DFT results

Crystal	Symmetry	System	Functional	Remark	Result	expt.
cubic Mg16ScAl12	I-43m	In atom occupying a Mg lattice site (16-fold site), on 1 of 16 sublattice sites	r2SCAN	-	lattice parameter a 10.45 Å; average nearest-neighbor distance at the 16-coordinate dopant site 3.265 Å; atomic volume change ΔΩ/Ω0 0.798 %	-
La3PTe2	I4/mmm	(110) surface, 6.3 Å film	r2SCAN	-	Fermi-level density of states 0.603 states/eV per atom	-
1T-SnSSe	-	two-dimensional crystal, 5-layer stack	PBE+D3(BJ)	doubtful	electron affinity (EA) 5.0 eV	-
C49 TiSi2	Cmcm	neutral interstitial B atom, supercell of 30 atoms	LDA	-	density of states within about 0.4 eV of the Fermi energy 0.317 states/eV per atom	-
rhombohedral VAlO3	R-3	(0001) facet, film thickness 18.2 Å	PET-OMat-S (machine-learned potential)	-	surface energy γ 1.4 J m-2	-
InGaAl4P6	C222	-	PBEsol	-	average distance from In to its 4 nearest neighbors 2.514 Å	-
WMoSTe3	P3m1	neutral W-on-Te antisite (site 2 of 3), 24-atom cell, from the pure elements	rev-vdW-DF2	-	E_form 4.8 eV	-
monoclinic Na2IrO3	C2/m	-	PBEsol	-	lattice parameter a 5.476 Å; b 9.457 Å; unit cell dimension c 5.565 Å; conventional unit-cell parameter β 109.5 deg	a = 5.427, b = 9.395, c = 5.614 Å (monoclinic honeycomb, single crystal, x-ray diffraction, on the paper's own axes)